Computed values

MACE-MPA-0 (machine-learned potential) predicts that SrPbCrReO6 (F-43m, #216) has an average volume per atom of 12.7 Å³/atom.
HSE06+D3 predicts that a sheet of Ga4SeS3 (C2/m) (2 layers) has an IP of 6.34 eV.
GGA-PBEsol gives the (11-20) surface of CoCu3 (P-6m2) (5.0 Å film) a magnetic moment of 0.40 μ_B/atom.
PET-OMat-S (machine-learned potential) predicts that KLiPdCl6 (P312, #149) has a lowest Γ-point phonon frequency excluding acoustic modes (imaginary reported as negative) of 42.92 cm⁻¹.
GGA-PBEsol predicts that a Se substitutional on Ga (Se_Ga) in TlSe-type In0.5Ga0.5Te (I4/mcm, #140) (1 in every 8 substituted) has a substitutional energy of 1.76 eV.
LDA predicts that a Pb substitutional on Si (Pb_Si) in Heusler MnFe2Si (1 in every 8 substituted) has a N(E) within ~0.4 eV of EF of 0.947 states/eV per atom, a spin polarization near the Fermi level of 66.51 %, a net μ_spin per cell of 23.98 μ_B and a highest spin moment of any atom of 2.603 μ_B.
HISS+SOC predicts that an ordered CdS0.75Te0.25(010) slab (Cm, #8) (slab thickness = 8.5 Å) has an IP of 6.53 eV.
GGA-PBEsol gives an Ir substitutional on Ti (Ir_Ti) (next to 9 Pd and 5 Ti) in Ti3Pd5 (P4/mmm, #123) (1 in every 12 substituted) a N(E) within ~0.4 eV of EF of 0.684 states/eV per atom.
HSE06 gives a SrMgAg5(100) slab (I-4m2, #119) (slab thickness = 7.2 Å) a calculated Eg of 0.00 eV.
PBEsol+D3 predicts that a Ge substitutional on Ga (Ge_Ga) (site 1 of 8) in ordered GaTe0.125Se0.625S0.25 (Pm, #6) (1 in every 32 substituted) has a calculated largest spacing between adjacent energy levels near the Fermi level of 0.676 eV and a calculated E_gap (HOMO-LUMO) of 0.000 eV.
TM predicts that a K2PbSnAs2(11-20) slab (P3m1, #156) (slab thickness = 10.5 Å) (remark: doubtful: it includes the strain energy of another functional's geometry) has a surface energy σ of 0.50 J/m².
HSE06 predicts that a neutral O self-interstitial (O_i) in ordered ZnIn1.5Al0.5O4 (R-3m, #166) (28-atom simulation cell) has a maximum host-atom displacement of 0.631 Å.
r²SCAN gives a CaPd2Zn2(100) slab (I4/mmm, #139) (slab thickness = 4.1 Å) a mean distance to the closest neighbouring atom of 2.606 Å, a slab thickness between the outermost nuclei of 2.697 Å and a minimum distance between any two atoms of 2.483 Å.
r²SCAN predicts that MnCuO2 (I4_122, #98) has an average volume per atom of 11.3 Å³/atom. Experimentally, MnCuO2 (C2/m) has a volume of 11.38 Å³/atom (diffraction).
r²SCAN predicts that Hf2Cr3Mn (R-3m) has a N(E) within ~0.4 eV of EF of 0.707 states/eV per atom.
GGA-PBEsol gives a Pb substitutional on Ag (Pb_Ag) in Ba2SrAg6 (P6/mmm, #191) (x_Pb = 5.56%) a N(E) within ~0.4 eV of EF of 0.445 states/eV per atom.